Calculated properties

cubic Eu3S4 [I-43d] / vdW-DF-cx / calculated VBM–CBM gap 0.00 eV; vs measured: optical gap 1.7 eV (Th3P4 type, optical absorption edge)
orthorhombic CsGeB3O7 [Pna21], r2SCAN-optimized structure / DD-r2SCANH with spin-orbit coupling / calculated VBM–CBM gap 9.24 eV; vs measured: band gap 5.76 eV
KAg11V4O16 [Pbca] / HSE06 hybrid DFT / calculated VBM–CBM gap 2.37 eV
orthorhombic NaAsSe2 [Pbca], using the r2SCAN-rVV10 relaxed structure / r2SCANh / calculated VBM–CBM gap 1.73 eV; vs measured: NaAsSe2 (Pc): optical gap 1.87 eV (roughly, from a Tauc plot that assumes a direct gap, at room temperature, by diffuse reflectance, on a powder)
RuO2 [Pa-3] / B3LYP / calculated VBM–CBM gap 1.09 eV; vs measured: RuO2 (rutile, P42/mnm): band gap 0 eV (metallic, no gap)
cubic Li2O [Fm-3m], r2SCAN-optimized structure / DD-RSH-CAM / calculated VBM–CBM gap 9.12 eV; vs measured: band gap 8.0 eV
monoclinic In6S7 [P21/m], r2SCAN-optimized structure / an optimally tuned hybrid with spin-orbit coupling / calculated VBM–CBM gap 1.14 eV; vs measured: band gap 0.93 eV (optical band-edge spectroscopy)
defect chalcopyrite HgGa2Se4 [I-4], using the r2SCAN-rVV10 relaxed structure / r2SCAN0 / calculated VBM–CBM gap 2.75 eV; vs measured: band gap 1.95 eV (300 K, unpolarized, optical absorption)
hexagonal Ni2Mo3O8 [P63mc], using the r2SCAN+U-optimized structure / HSE06 hybrid DFT / calculated VBM–CBM gap 2.78 eV; vs measured: band gap 1.7 eV (polar hexagonal A2Mo3O8 (kamiokite type), single crystal, optical transmittance)
Ti4O7 [P-1] / AM05 / calculated VBM–CBM gap 0.00 eV; vs measured: Ti4O7 (phase not stated): optical gap 0.25 eV (low-temperature phase, absorption onset near 5 um, optical absorption onset)
zircon-type ZrSiO4 / optB86b-vdW / calculated VBM–CBM gap 4.69 eV; vs measured: band gap 6.5 eV (body-centred tetragonal, approximate experimental value)
monoclinic AlBr3 [P21/c] / B3LYP (remark: it relaxed far from the starting structure) / calculated VBM–CBM gap 6.27 eV
monoclinic CuO / HSE06+D3 / calculated VBM–CBM gap 2.81 eV
chalcopyrite AgAlTe2, using the r2SCAN-rVV10 relaxed structure / HSE06 hybrid DFT / calculated VBM–CBM gap 2.08 eV; vs measured: band gap 2.3 eV
trigonal Cs3Sb2Br9 [P-3m1], using the r2SCAN-rVV10 relaxed structure / PBE0 / calculated VBM–CBM gap 3.02 eV; vs measured: optical gap 2.3 eV (trigonal)
olivine-type BeAl2O4, r2SCAN-optimized structure / G0W0@r2SCAN / calculated VBM–CBM gap 10.03 eV; vs measured: band gap 9.0 eV (approximate value)